| compound | space group | system | expt. | method | unit-cell edge length a [Å] | unit-cell edge length c [Å] | mass per unit volume [g/cm³] | mean nearest-neighbour distance [Å] | shortest S–neighbor distance in the first coordination shell [Å] | maximum first-shell bond length around sulfur [Å] |
|---|---|---|---|---|---|---|---|---|---|---|
| Mo3KS3 | P63/m | -0.5% biaxial strain in the (0001) plane | unstrained Mo3KS3 (P63/m): a = 8.82, c = 4.44 Å | PBEsol | 8.684 | 4.397 | 4.893 | 2.585 | 2.458 | 2.563 |